mTASK predicts that Lu substituting for Bi in skippenite (Bi2Se2Te) [R-3m] (25% Lu) has a calculated width of the largest electronic gap close to EF of 1.947 eV and a calculated E_gap (HOMO-LUMO) of 1.947 eV. In experiments on undoped Bi2Se2Te (alloy, R-3m), the band gap is 0.25 eV (ARPES at 10-80 K).

DFT-HSE06 gives Re substituting for Pt in PtS [P42/mmc] (1 in 16) (remark: doubtful: the cell's symmetry or starting geometry may have kept it from a lower structure) a calculated width of the largest electronic gap close to EF of 0.429 eV, a calculated E_gap (HOMO-LUMO) of 0.290 eV, a net μ_spin per cell of 3 Bohr magnetons and a max. atomic spin moment ms of 1.934 Bohr magnetons. Experimentally, undoped PtS (P42/mmc) has an optical gap of 0.8 eV (298 K).

r²SCAN+D3(BJ) gives moganite (SiO2) [C2/c] a calculated width of the largest electronic gap close to EF of 6.701 eV and a calculated E_gap (HOMO-LUMO) of 6.701 eV. In the lab, SiO2 (phase not stated) shows a band gap of 9.1 eV (298 K).

DFT-HSE06 predicts that Sn substituting for Si (site 2 of 2) in HfSiC2 [P6_3mc] (1 in 12) has a calculated width of the largest electronic gap close to EF of 1.647 eV and a calculated E_gap (HOMO-LUMO) of 1.647 eV.

LAK gives a neutral S-on-W antisite defect (6-fold site) in a sheet of WSTe (36-atom cell) a calculated width of the largest electronic gap close to EF of 0.650 eV and a calculated E_gap (HOMO-LUMO) of 0.650 eV.

DFT-PBEsol predicts that Sn substituting for In in YSc3In2N6 [P-3m1] (1 in 8) has a calculated width of the largest electronic gap close to EF of 0.833 eV and a calculated E_gap (HOMO-LUMO) of 0.000 eV.

DFT (LDA) gives ordered K0.5Na0.5NbO3 [Pm] a calculated width of the largest electronic gap close to EF of 1.920 eV and a calculated E_gap (HOMO-LUMO) of 1.920 eV.

HSE12 gives Ba substituting for La in SrLa2O4 [Fd-3m] (1 in 8) a calculated width of the largest electronic gap close to EF of 4.434 eV, a calculated E_gap (HOMO-LUMO) of 0.571 eV, a net μ_spin per cell of 1 Bohr magnetons and a max. atomic spin moment ms of 0.269 Bohr magnetons.

DFT-PBEsol predicts that Hg substituting for Ag in ordered Rb1.5K0.5AgP [Pm] (1 in 8) has a calculated width of the largest electronic gap close to EF of 0.955 eV and a calculated E_gap (HOMO-LUMO) of 0.000 eV.

DFT-HSE06 predicts that P substituting for S (site 1 of 4) in Bi3InS6 [Cmc2_1] (1 in 24) has a calculated width of the largest electronic gap close to EF of 0.953 eV, a calculated E_gap (HOMO-LUMO) of 0.927 eV, a net μ_spin per cell of 1 Bohr magnetons and a max. atomic spin moment ms of 0.445 Bohr magnetons.

mBJ predicts that Sn substituting for Ca in rock-salt quicklime [Fm-3m] (1 in 16) has a calculated width of the largest electronic gap close to EF of 2.934 eV and a calculated E_gap (HOMO-LUMO) of 2.934 eV. In experiments on undoped CaO (Fm-3m), the band gap is 7.03 eV.

DFT-HSE06 gives Ca substituting for Ba in K2NiF4-type Ba2ZrO4 (1 in 10) a calculated width of the largest electronic gap close to EF of 4.661 eV and a calculated E_gap (HOMO-LUMO) of 4.661 eV.